Computed values

With HSE06+D3(BJ), we obtain for Hf2PS2 [R-3m] a N(E) within ~0.2 eV of EF of 0.255 states/eV per atom.

Calculations on Zr6IrPd [I4/mmm] (same cell size and shape as Ti6IrPd) with HSE12s yield a N(E) within ~0.2 eV of EF of 0.528 states/eV per atom.

Calculations on SrCaLa2Rh [P4/mmm] with HSE yield a N(E) within ~0.2 eV of EF of 0.683 states/eV per atom.

With mBEEF, we obtain for MgLa2Al [P4/mmm] a N(E) within ~0.2 eV of EF of 0.776 states/eV per atom and a mean carrier speed at the Fermi energy of 2.639 10⁵ m/s.

With r²SCAN-L, we obtain for TaNbN [P4/nmm] a N(E) within ~0.2 eV of EF of 0.575 states/eV per atom.

Calculations on TaW4Mo [P-3m1] with r²SCAN yield a N(E) within ~0.2 eV of EF of 0.346 states/eV per atom, an isotropically averaged Drude plasma energy of 6.795 eV, a c-axis Drude plasma frequency of 6.454 eV, a mean ρ0 × λ over crystal directions of 10.05 10⁻¹⁶ Ω m², a bulk resistivity × MFP, basal plane of 9.750 10⁻¹⁶ Ω m² and a product of resistivity and electron mean free path along the c direction of 10.72 10⁻¹⁶ Ω m².

Experimentally, unstrained YCo4Ga (alloy, P6/mmm) has an ordered moment of 1.6 μB (for Co, 2 K, powder neutron diffraction). Calculations on YCo4Ga [F-43m] (-3% uniaxial strain along [001]) with AM05 yield a N(E) within ~0.2 eV of EF of 1.442 states/eV per atom, a spin polarisation near the Fermi level of -62.32 % and a maximum site-projected spin moment of 1.233 μB.

With r²SCAN, we obtain for LaCu3B [Pm-3m] (same cell size and shape as LaRh3B) a N(E) within ~0.2 eV of EF of 0.549 states/eV per atom.

Calculations on Zr4CoAg [P4/mmm] with PBEsol+SOC yield a N(E) within ~0.2 eV of EF of 0.687 states/eV per atom, a maximum site-projected spin moment of 0.836 μB and a maximum absolute site-resolved orbital moment m_orb of 0.043 μB.

With WC, we obtain for Ta3Mg [P4/mmm] a N(E) within ~0.2 eV of EF of 0.776 states/eV per atom and a mean carrier speed at the Fermi energy of 3.904 10⁵ m/s.

With MS-B86bl, we obtain for Au2GeTe3 [Imm2] a N(E) within ~0.2 eV of EF of 0.250 states/eV per atom.

Calculations on Hf2WSSe5 [P3m1] with GGA-PBEsol yield a N(E) within ~0.2 eV of EF of 0.228 states/eV per atom.

With rVV10, we obtain for CaHf2Pt2 [I4/mmm] a N(E) within ~0.2 eV of EF of 0.572 states/eV per atom.

When Co2B (I4/mcm) is measured, the ordered moment is 0.764 μB (for Co, saturation magnetization). With optB88-vdW, we obtain for Co2B [I4/mcm] a N(E) within ~0.2 eV of EF of 1.051 states/eV per atom, a spin polarisation near the Fermi level of -50.30 % and a maximum site-projected spin moment of 0.940 μB.

In experiments on MnAlGe (Cu2Sb type, P4/nmm) at ambient pressure, the ordered moment is 1.7 μB (for Mn, M(I) site). With HSE, we obtain for Cu2Sb-type MnAlGe (at a pressure of 10 GPa) a N(E) within ~0.2 eV of EF of 0.320 states/eV per atom, a spin polarisation near the Fermi level of -43.25 % and a maximum site-projected spin moment of 3.518 μB.

Calculations on HfTaNb2Ge2 [I4mm] with OFR2 yield a N(E) within ~0.2 eV of EF of 0.374 states/eV per atom.

With GGA-PBEsol, we obtain for SrNi2Si2N [I4/mmm] a N(E) within ~0.2 eV of EF of 0.331 states/eV per atom, a shear modulus (VRH average) of 57.59 GPa, a polycrystalline Young's modulus (Hill) of 151.4 GPa, a C11 of 169.4 GPa, a C12 of 93.05 GPa and a C13 of 114.1 GPa.

Calculations on YLaPdCu [F-43m] with MS1 yield a N(E) within ~0.2 eV of EF of 0.685 states/eV per atom and a mean carrier speed at the Fermi energy of 4.721 10⁵ m/s.

Calculations on NbMoN [Pmn2_1] with GGA-PBEsol yield a N(E) within ~0.2 eV of EF of 0.659 states/eV per atom, a shear modulus (VRH average) of 138.0 GPa, a polycrystalline Young's modulus (Hill) of 357.9 GPa, an isotropically averaged Drude plasma energy of 5.169 eV, a mean ρ0 × λ over crystal directions of 8.526 10⁻¹⁶ Ω m² and a ν (Hill average) of 0.297.

Calculations on V2GaC [R3m] with HSE yield a N(E) within ~0.2 eV of EF of 0.398 states/eV per atom and a mean carrier speed at the Fermi energy of 4.307 10⁵ m/s.

Calculations on Ba3ZnO [Pm-3m] with HSE yield a N(E) within ~0.2 eV of EF of 0.797 states/eV per atom.

Calculations on Mg2PtRhCu4 [I4/mmm] with WC yield a N(E) within ~0.2 eV of EF of 0.302 states/eV per atom.

Calculations on IrB [P-6m2] with SCAN yield a N(E) within ~0.2 eV of EF of 0.359 states/eV per atom and a mean carrier speed at the Fermi energy of 5.329 10⁵ m/s.

Calculations on ordered W0.4Mo0.6 [I4/mmm] with r²SCAN yield a N(E) within ~0.2 eV of EF of 0.494 states/eV per atom, an isotropically averaged Drude plasma energy of 7.787 eV, an intraband plasma frequency ωp (E ∥ ab) of 7.875 eV, a c-axis Drude plasma frequency of 7.607 eV, a mean ρ0 × λ over crystal directions of 7.521 10⁻¹⁶ Ω m² and a bulk resistivity × MFP, basal plane of 7.333 10⁻¹⁶ Ω m².

With r²SCAN, we obtain for BaAg2Si2 [I4/mmm] ((110) in-plane biaxial strain of +2%) a N(E) within ~0.2 eV of EF of 0.348 states/eV per atom, an elastic strain energy of 6.910 meV per atom and a half-trace of the in-plane stress tensor (compression negative) of 2.491 GPa.

With DFT-LDA, we obtain for NaS2F2 [C2/m] a N(E) within ~0.2 eV of EF of 0.074 states/eV per atom, a shear modulus (VRH average) of 18.54 GPa, a polycrystalline Young's modulus (Hill) of 48.34 GPa, a ν (Hill average) of 0.304, a polycrystalline P-wave velocity of 4.865 km/s and a speed of sound (shear waves, polycrystal) of 2.582 km/s.

With TPSS, we obtain for CdGa [P-6m2] (same cell size and shape as MgGa) a N(E) within ~0.2 eV of EF of 0.394 states/eV per atom.

With r²SCAN, we obtain for Hf3Si5 [P-62m] a N(E) within ~0.2 eV of EF of 0.466 states/eV per atom.

Calculations on YGeS [P4/nmm] with r²SCAN yield a N(E) within ~0.2 eV of EF of 0.320 states/eV per atom, a shear modulus (VRH average) of 56.28 GPa, a polycrystalline Young's modulus (Hill) of 138.8 GPa, a C11 of 186.3 GPa, a C12 of 51.16 GPa and a C13 of 38.41 GPa.

Calculations on Pd4Zn2CdSn [P4/mmm] with GGA-PBEsol yield a N(E) within ~0.2 eV of EF of 0.385 states/eV per atom.

Calculations on antiperovskite Sc3InN [Pm-3m] (-2% [111] uniaxial strain) with r²SCAN yield a N(E) within ~0.2 eV of EF of 0.467 states/eV per atom, an elastic strain energy of 4.868 meV per atom and a uniaxial normal stress (compression negative) of -4.489 GPa.

With r²SCAN+rVV10, we obtain for V2In [I4/mmm] (+3% [001] uniaxial strain) a N(E) within ~0.2 eV of EF of 0.627 states/eV per atom, a mean carrier speed at the Fermi energy of 3.887 10⁵ m/s, an isotropically averaged Drude plasma energy of 4.203 eV, an intraband plasma frequency ωp (E ∥ ab) of 4.950 eV, a c-axis Drude plasma frequency of 2.001 eV and a mean ρ0 × λ over crystal directions of 12.42 10⁻¹⁶ Ω m².